DFT results

SiGeO4 [I-4], 3 + 3 superlattice | optB88-vdW | calculated E$_{g}$: 4.41 eV
Bi2 Ga2 S1 Se1 [Cm], 1 + 1 superlattice | HSEsol | calculated E$_{g}$: 0.74 eV
CdInBiSe [R3m] | HSE12s | calculated E$_{g}$: 0.00 eV
Ge1 Ir1 [Pnma] | HISS+SOC | calculated E$_{g}$: 0.00 eV; vs experimental value: band gap = 0 eV (a metal, no gap)
Ga1 Li1 Ni1 Ru1 [F-43m] | vdW-DF2 | calculated E$_{g}$: 0.00 eV
LaCePt8 [P4/nmm], 2 + 2 superlattice | DFT (PBEsol) | calculated E$_{g}$: 0.00 eV
HfTiWAl2Ga [P2/m], 2 + 2 superlattice | rMS-RPBEl | calculated E$_{g}$: 0.00 eV
Cu4 Rh1 [I4/m] | DFT (PBEsol) | calculated E$_{g}$: 0.00 eV
zircon-type scandium vanadate | M11 | calculated E$_{g}$: 9.92 eV; vs experimental value: optical gap = 3.49 eV (77 K, lowest band of the luminescence excitation spectrum)
Ge1 Mo2 Si1 Ti2 [P4mm] | r²SCAN+rVV10 | calculated E$_{g}$: 0.00 eV
S1 Se1 Zn2 [I-42d] | hybrid DFT (HSE06) | calculated E$_{g}$: 2.76 eV
H2 In2 S1 Se1 [Pm], 2 + 2 superlattice | DFT-LDA (remark: doubtful: it relaxed to a cell whose proportions differ from the given one's by over 8%) | calculated E$_{g}$: 1.49 eV
Ag4 Ga1 In1 [Amm2], 1 + 1 superlattice | hybrid DFT (HSE06) | calculated E$_{g}$: 0.00 eV
BiSbO4 [I41/a] | DD-RSH-CAM | calculated E$_{g}$: 4.32 eV
galena (PbS) [Fm-3m] | evGW0@r²SCAN | calculated E$_{g}$: 0.63 eV; vs experimental value: band gap = 0.41 eV (powder, diffuse reflectance)
Ga2 Mn2 Se5, nanosheet, two layers, parallel, Se over Se | hybrid DFT (HSE06) (remark: doubtful) | calculated E$_{g}$: 0.51 eV